DFT results

Formula  Space group  System  Functional  Remark  Volume [Å³ per atom]  experiment
Ge4Ni3PtRh4  No. 215  at 12 GPa  PET-OMAD-S (machine-learned potential)  -  14  -
AsTe2  No. 166  -  r²SCAN+D3(BJ)  -  27  -
ordered AlAs0.125P0.375Sb0.5  No. 5  -  PET-OMAD-S (machine-learned potential)  -  25  -
Cl5Na2Tl  No. 107  -  PBEsol  doubtful: two programs disagree under PBEsol  38  -
Mg3HfTi2Ni6  Cmmm  -  r²SCAN  -  14  -
Cu2HgSnS4  I-4  -  PET-MAD-S 1.6 (machine-learned potential)  -  21  -
Ni2Y  No. 227  -  PBEsol  -  15  volume = 15.04 Å³/atom (diffraction)
Au2Ce2O2STe  No. 74  -  MACE-MPA-0 (machine-learned potential)  -  21  -
Cd4PbSe5  No. 44  -  r²SCAN  -  31  -
As2CaLaPd2  No. 164  (0001) in-plane biaxial strain of -1.5%  SevenNet-l3i5 (machine-learned potential)  -  22  -
InYZn  No. 194  -  r²SCAN  -  23  -
O5Ti4  No. 87  -  r²SCAN  -  10  -
ordered CuTe0.5S0.5  No. 36  -  MACE-MPA-0 (machine-learned potential)  -  22  -
ordered Ba0.25Sr0.75Se0.25Te0.75  No. 38  (010) in-plane biaxial strain of +2%  PET-OMAD-S (machine-learned potential)  -  37  -
IrKS2  No. 166  -  optB88-vdW  -  20  -
Ge7SSe5Te  No. 160  -  PET-OMAD-S (machine-learned potential)  -  22  -
BP  P63/mmc  +1.5% biaxial strain in the (0001) plane  r²SCAN+rVV10  -  18  unstrained BP (F-43m): volume = 11.68 Å³/atom (diffraction)
AlB3N3P  P-6m2  -  r²SCAN+rVV10  -  14  -
Ag8Ta  No. 139  at 8 GPa  MACE-MPA-0 (machine-learned potential)  -  17  -
CdRb2Si  No. 63  -  PBEsol  -  35  -
Ta6W  No. 12  (010) in-plane biaxial strain of +3%  PBEsol  -  18  -
ordered MnSn0.5Ge0.5  No. 107  (001) in-plane biaxial strain of +1%  HISS  -  15  -
C16H11BrO  No. 14  at 1 GPa  rVV10  -  10  C16H11BrO (P21/c) at ambient pressure: volume = 10.64 Å³/atom (153 K, diffraction)
C10H2Cl2O2S2  P21/c  at 4 GPa  PET-OMat-S+D3(BJ) (machine-learned potential)  -  12  C10H2Cl2O2S2 (P21/c) at ambient pressure: volume = 14.55 Å³/atom (100 K, diffraction)
CuPdPtSc  No. 47  -  PBEsol  -  15  -
C6H6N2O2Te  No. 2  -  rVV10  -  11  -
GaPt9Sc2  No. 123  -  BEEF-vdW  -  16  -
B2Ni3Pd  No. 42  uniaxial [100] strain of -2%  MACE-MPA-0 (machine-learned potential)  -  10  -
Sr6Pt2Au  P-31m  -  PBEsol  -  37  -
IrPt3Sr2Tl4  No. 115  -  r²SCAN  -  24  -
Sc4PtNi2Al  R-3m  -0.5% biaxial strain in the (0001) plane  PBEsol  -  17  -
Mn2Ni3Pd  No. 10  -  PBEsol  -  12  -